DFT results

compound	symmetry	system	functional	remark	result	observed
HfTiO4	Pmmn	-	DFT (r2SCAN)	-	enthalpy of formation -3.52 eV per atom	HfTiO4 (orthorhombic alpha-PbO2 type, disordered, Pbcn): formation enthalpy -2034 kJ/mol (powder, 298 K, oxide-melt solution calorimetry with tabulated oxide enthalpies)
La2Pd4Sn3Si	P-4m2, no. 115	-	DFT (r2SCAN)	-	enthalpy of formation -0.84 eV per atom	-
BaLaTi2N5	P4/mmm, no. 123	-	SevenNet-l3i5 (machine-learned potential)	-	Voigt–Reuss–Hill shear modulus 64.78 GPa; Young's modulus E in the Hill approximation 170.2 GPa; elastic modulus C11 225.6 GPa; elastic modulus C12 125.1 GPa; elastic modulus C13 107.9 GPa; elastic modulus C33 238.6 GPa	-
Zr3VAu2	Cm, no. 8	-	PET-MAD-S 1.6 (machine-learned potential)	doubtful: it relaxed to a cell whose proportions differ from the given one's by over 8%	atomic volume 19.4 Å³/atom	-
wurtzite ZnSe	P63mc	+1.5% uniaxial strain along [11-20]	DFT-LDA	-	theoretical lowest direct band-gap energy E_dir 0.962 eV	unstrained ZnSe (wurtzite, P63mc): band gap 2.8 eV
Rh5Fe	P4/mmm, no. 123	at 10 GPa	DFT (PBEsol)	not the ground state	magnetic moment per atom 0.36 Bohr magnetons per atom	-
NaHCl2	Pnnm, no. 58	+4.5% uniaxial strain along [010], other dimensions held	TASK	-	hole effective mass (harmonic mean over directions) 2.033 m_0	-
NpI3	P63/m	-	HISS	-	theoretical energy band gap 3.30 eV	-
NiAuSn8	C222, no. 21	-3% biaxial strain in the (001) plane, other dimensions held	PET-OMat-S (machine-learned potential)	-	strain energy per atom 17.99 meV per atom; mean in-plane stress (negative in compression) -4.208 GPa	-
CaN6	Fddd, no. 70	-1.2% biaxial strain in the (100) plane	DFT (PBEsol)	-	conduction-band effective mass 0.80 m_0	-
Ir5Pt	P4/mmm	-	DFT (PBEsol)	-	atomic volume 14.2 Å³/atom	-
Hf4BP3	Pm-3m, no. 221	-	AM05	-	enthalpy of formation -1.13 eV per atom	-
Hg3Zn3SSe5	P3m1	+3.6% biaxial strain in the (0001) plane	TPSS	-	theoretical energy band gap 0.00 eV	-
PdCoNiAuIn6	Pm	-1.5% biaxial strain in the (001) plane	PET-OMat-S (machine-learned potential)	-	atomic volume 19.7 Å³/atom	-
V4CrMn3	P4/mmm, no. 123	-	DFT (r2SCAN)	-	enthalpy of formation -0.10 eV per atom	-
2H-tungsten disulfide	-	-	r2SCAN+D3(BJ)	-	hole effective mass (harmonic mean over directions) 0.643 m_0	WS2 (single-layer 2H, P63/mmc): hole mass 0.45 m_e (monolayer, doped, 85 K, ARPES)